DFT results

TaRh2Al (P4/mmm); DFT (PBEsol) (remark: without LO-TO splitting); highest-frequency Γ mode without LO–TO splitting: 339 cm⁻¹
RbBaSbCl6 (P312); DFT-LDA (remark: doubtful: it relaxed to a cell whose proportions differ from the given one's by over 8%; without LO-TO splitting); highest-frequency Γ mode without LO–TO splitting: 248 cm⁻¹
3R-InSe; rev-vdW-DF2 (remark: without LO-TO splitting); highest-frequency Γ mode without LO–TO splitting: 217 cm⁻¹; vs measured: highest zone-centre phonon = 227 cm⁻¹ (gamma (layered), Raman)
hcp Co, uniaxially strained by -2% along [1-100]; DFT (PBEsol) (remark: without LO-TO splitting); highest-frequency Γ mode without LO–TO splitting: 266 cm⁻¹
LuPd (Cmcm); HSE06 hybrid DFT (remark: without LO-TO splitting); highest-frequency Γ mode without LO–TO splitting: 144 cm⁻¹
RbZnAlBr6 (P312); DFT (PBEsol) (remark: without LO-TO splitting); highest-frequency Γ mode without LO–TO splitting: 314 cm⁻¹
AuGeP (R3m); PET-OMAD-S (machine-learned potential) (remark: without LO-TO splitting); highest-frequency Γ mode without LO–TO splitting: 443 cm⁻¹
ordered LaSb0.5As0.5 (R-3m); DFT (PBEsol) (remark: without LO-TO splitting); highest-frequency Γ mode without LO–TO splitting: 149 cm⁻¹